ordered Ge0.25Si0.75 (space group #156) by PET-MAD-S 1.6 (machine-learned potential) -> elastic constant C44 44.32 GPa, VRH Poisson's ratio 0.238, empirically estimated Vickers hardness 8.048 GPa, longitudinal sound velocity vl (polycrystalline) 7.030 km s⁻¹, transverse sound velocity vt of the polycrystalline aggregate 4.123 km s⁻¹, θD from the mean sound velocity 495.1 K
ordered Hf0.5Zr0.5GeO4 (space group #119) by SevenNet-0+D3(BJ) (machine-learned potential) -> elastic constant C44 73.17 GPa, VRH Poisson's ratio 0.321, longitudinal sound velocity vl (polycrystalline) 6.966 km s⁻¹, transverse sound velocity vt of the polycrystalline aggregate 3.576 km s⁻¹, θD from the mean sound velocity 522.7 K
La2ScAlO6 (lanthanum scandium aluminum oxide) (space group #123) by CHGNet 0.3.0 (machine-learned potential) -> elastic constant C44 61.91 GPa, VRH Poisson's ratio 0.321, longitudinal sound velocity vl (polycrystalline) 6.844 km s⁻¹, transverse sound velocity vt of the polycrystalline aggregate 3.513 km s⁻¹, θD from the mean sound velocity 507.8 K
ilmenite-type MgO3Si by PET-MAD-S 1.6+D3(BJ) (machine-learned potential) -> elastic constant C44 112.1 GPa, VRH Poisson's ratio 0.228, longitudinal sound velocity vl (polycrystalline) 10.08 km s⁻¹, transverse sound velocity vt of the polycrystalline aggregate 5.988 km s⁻¹, θD from the mean sound velocity 961.0 K [experimental value: C44 = 106 GPa (ilmenite structure, 298 K), Poisson's ratio = 0.24 (akimotoite), longitudinal speed of sound = 10.11 km/s (ilmenite, 298 K, isotropic aggregate (VRH)), transverse speed of sound = 5.89 km/s (akimotoite), Debye temperature = 943 K (ilmenite, 298 K, from elastic constants, from room-temperature elastic moduli)]
Ba2TiMoO6 (barium titanium molybdenum oxide) (space group #123) by PET-OMAD-S (machine-learned potential) -> elastic constant C44 95.39 GPa, VRH Poisson's ratio 0.265, longitudinal sound velocity vl (polycrystalline) 6.844 km s⁻¹, transverse sound velocity vt of the polycrystalline aggregate 3.868 km s⁻¹, θD from the mean sound velocity 548.1 K
ordered Al0.25Ga0.75Sb0.25P0.75 (space group #160) by GFN1-xTB (tight binding) -> elastic constant C44 28.53 GPa, VRH Poisson's ratio 0.300, empirically estimated Vickers hardness 4.730 GPa, longitudinal sound velocity vl (polycrystalline) 5.235 km s⁻¹, transverse sound velocity vt of the polycrystalline aggregate 2.798 km s⁻¹, θD from the mean sound velocity 325.4 K
Hf2Zr5N7 (space group R-3m) by SevenNet-0 (machine-learned potential) -> elastic constant C44 123.2 GPa
ordered Cd0.75Zn0.25S0.25Se0.75 (space group #160) by Stillinger-Weber (force field) -> elastic constant C44 31.16 GPa, VRH Poisson's ratio 0.264, longitudinal sound velocity vl (polycrystalline) 4.372 km s⁻¹, transverse sound velocity vt of the polycrystalline aggregate 2.478 km s⁻¹, θD from the mean sound velocity 278.1 K
LaInGe (lanthanum indium germanide) (space group #187) by PET-OMat-S (machine-learned potential) -> elastic constant C44 38.43 GPa, VRH Poisson's ratio 0.326, longitudinal sound velocity vl (polycrystalline) 3.594 km s⁻¹, transverse sound velocity vt of the polycrystalline aggregate 1.828 km s⁻¹, θD from the mean sound velocity 204.0 K
rock-salt HfN (space group Fm-3m), on the lattice of ScN by DFT (PBE) -> elastic constant C44 119.0 GPa, VRH Poisson's ratio 0.264, longitudinal sound velocity vl (polycrystalline) 6.079 km s⁻¹, transverse sound velocity vt of the polycrystalline aggregate 3.440 km s⁻¹, θD from the mean sound velocity 504.9 K [experimental value: unstrained HfN (B1, Fm-3m): Debye temperature = 421 K (calorimetric, computed per mole of metal atoms, not per mole of all atoms, low-temperature specific heat); unstrained HfN (Fm-3m): C44 = 150 GPa (295 K, neutron scattering); unstrained HfN (cubic, Fm-3m): Poisson's ratio = 0.25]
TiMoN2 (titanium molybdenum nitride) (space group #166) by MACE-MPA-0 (machine-learned potential) -> elastic constant C44 142.0 GPa, VRH Poisson's ratio 0.320, longitudinal sound velocity vl (polycrystalline) 7.730 km s⁻¹, transverse sound velocity vt of the polycrystalline aggregate 3.980 km s⁻¹, θD from the mean sound velocity 617.8 K
ClLaS4Sc2 (space group #123) by PET-MAD-S 1.6 (machine-learned potential) -> elastic constant C44 8.51 GPa, VRH Poisson's ratio 0.367, longitudinal sound velocity vl (polycrystalline) 5.274 km s⁻¹, transverse sound velocity vt of the polycrystalline aggregate 2.415 km s⁻¹, θD from the mean sound velocity 264.0 K
PbSSnTe (space group #123) by DFT (PBE) -> elastic constant C44 15.61 GPa, VRH Poisson's ratio 0.249, longitudinal sound velocity vl (polycrystalline) 3.468 km s⁻¹, transverse sound velocity vt of the polycrystalline aggregate 2.005 km s⁻¹, θD from the mean sound velocity 211.7 K
ordered K3P0.5As0.5 (space group #187) by PET-OMat-S (machine-learned potential) -> elastic constant C44 4.98 GPa
Au (space group #225) by DFT (PBE) -> elastic constant C44 26.23 GPa [experimental value: C44 = 42 GPa (fcc, 298 K)]
AuGaPAs (space group R3m) by PET-MAD-S 1.6 (machine-learned potential) -> elastic constant C44 21.87 GPa, VRH Poisson's ratio 0.347, longitudinal sound velocity vl (polycrystalline) 3.977 km s⁻¹, transverse sound velocity vt of the polycrystalline aggregate 1.927 km s⁻¹, θD from the mean sound velocity 230.1 K
Ti-Mo-Ru compound TiMoRu2 (space group #123) by PET-OMat-S (machine-learned potential) -> elastic constant C44 121.2 GPa
CdBe4S5 (cadmium beryllium sulfide) (space group #160) by PET-OMAD-S (machine-learned potential) -> elastic constant C44 37.60 GPa
MgZnO2 (space group R3m) by rigid-ion Morse (force field) -> elastic constant C44 29.29 GPa
Fe-Pt-Pd compound Fe2PtPd (space group #123) by EAM (force field) -> elastic constant C44 88.92 GPa, VRH Poisson's ratio 0.360, longitudinal sound velocity vl (polycrystalline) 4.516 km s⁻¹, transverse sound velocity vt of the polycrystalline aggregate 2.110 km s⁻¹, θD from the mean sound velocity 300.3 K
ordered Hf0.5Ti0.5C (space group #123) by PET-OMat-S (machine-learned potential) -> elastic constant C44 145.6 GPa, VRH Poisson's ratio 0.221, longitudinal sound velocity vl (polycrystalline) 7.014 km s⁻¹, transverse sound velocity vt of the polycrystalline aggregate 4.198 km s⁻¹, θD from the mean sound velocity 613.3 K
Ba2SrZr3O9 (barium strontium zirconium oxide) (space group #164) by rigid-ion Morse (force field) -> elastic constant C44 126.7 GPa, VRH Poisson's ratio 0.261, longitudinal sound velocity vl (polycrystalline) 7.339 km s⁻¹, transverse sound velocity vt of the polycrystalline aggregate 4.172 km s⁻¹, θD from the mean sound velocity 564.4 K
CdCuO2 (space group P-4m2) by SevenNet-l3i5 (machine-learned potential) -> elastic constant C44 14.24 GPa, VRH Poisson's ratio 0.351, longitudinal sound velocity vl (polycrystalline) 4.103 km s⁻¹, transverse sound velocity vt of the polycrystalline aggregate 1.964 km s⁻¹, θD from the mean sound velocity 285.1 K
ordered AlTa0.5Nb0.5O4 (space group #119) by MACE-MPA-0 (machine-learned potential) -> elastic constant C44 35.08 GPa, VRH Poisson's ratio 0.369, longitudinal sound velocity vl (polycrystalline) 7.396 km s⁻¹, transverse sound velocity vt of the polycrystalline aggregate 3.370 km s⁻¹, θD from the mean sound velocity 508.5 K